| compound | space group | case | method | remark | result | experiment |
|---|---|---|---|---|---|---|
| TiPtAl2 | Fm-3m | +1% uniaxial strain along [110] | DFT (PBE) | - | magnetic moment 0.53 μB/atom | - |
| monoclinic Zn2GeSiN4 | Pc | - | PET-MAD-S 1.6 (machine-learned potential) | without LO-TO splitting | highest optical phonon frequency at Γ 861 1/cm | - |
| bcc Fe | Im-3m | - | BLYP | - | cell volume per atom 11.9 Å^3/atom | volume = 11.77 Å³/atom (300 K, diffraction) |
| monoclinic SnGe4Si | C2 | under +3.6% shear between [100] and [010] | mBJ | - | calculated electronic band gap 0.50 eV | - |
| trigonal Ga3AlN2As2 | P3m1 | - | DFT (PBEsol) | - | cell volume per atom 16.3 Å^3/atom | - |
| Ge3SiO8 | C2/m | -0.8% uniaxial strain along [001] | DFT (r2SCAN) | - | cell volume per atom 8.9 Å^3/atom | - |
| trigonal ZrMoN2 | P-3m1 | - | MS2 | doubtful: it includes the strain energy of another functional's geometry | formation energy from the elements -0.89 eV atom⁻¹ | - |
| AuBr | - | sheet | WC | - | electron affinity 3.26 eV | - |
| orthorhombic MgCuPCl | Pmm2 | at 3 GPa | DFT (PBE) | - | cell volume per atom 20.9 Å^3/atom | - |
| rhombohedral WSTe | R3m | (0001) biaxial strain, ε = +0.5% | optB88-vdW | - | E_strained − E_unstrained 0.713 meV atom⁻¹; average in-plane stress (tensile positive) 1.018 GPa | - |
| C54 NbSi2 | - | - | DFT (PBE) | - | crystallographic density D_x 5.569 g/cc; mean NN distance 2.558 Å; a-axis lattice constant 4.815 Å; b 8.501 Å; c lattice constant 8.688 Å; mean Nb-site bond distance (CN = 10) 2.731 Å | NbSi2 (hexagonal, P6222): density = 5.69 g/cm³ (from X-rays) |
| orthorhombic Ru11Mo | Pmm2 | uniaxial [100] strain of +2% | DFT (PBE) | - | density of states within about 0.4 eV of the Fermi energy 0.874 states/eV per atom; E_strained − E_unstrained 7.198 meV atom⁻¹; uniaxial tensile stress (negative in compression) 8.302 GPa | - |
| Si8GeCSn6 | Cm | - | PET-OMat-S (machine-learned potential) | - | cell volume per atom 24.3 Å^3/atom | - |
| CdI2 | - | sheet | DFT (PBE) | without LO-TO splitting | highest optical phonon frequency at Γ 139 1/cm | - |
| orthorhombic CaGe | Cmcm | - | DFT (LDA) | - | crystallographic density D_x 4.061 g/cc; mean NN distance 2.787 Å; a-axis lattice constant 4.431 Å; b 10.58 Å; c lattice constant 3.934 Å; mean Ca-site bond distance (CN = 15) 3.439 Å | a = 4.57, b = 10.832, c = 3.998 Å (single crystal, 200 K, single-crystal X-ray diffraction, on the paper's own axes) |
| Pb2ZrTiO6 | Amm2 | - | DFT (r2SCAN) | doubtful: it includes the strain energy of another functional's geometry | formation energy from the elements -2.66 eV atom⁻¹ | - |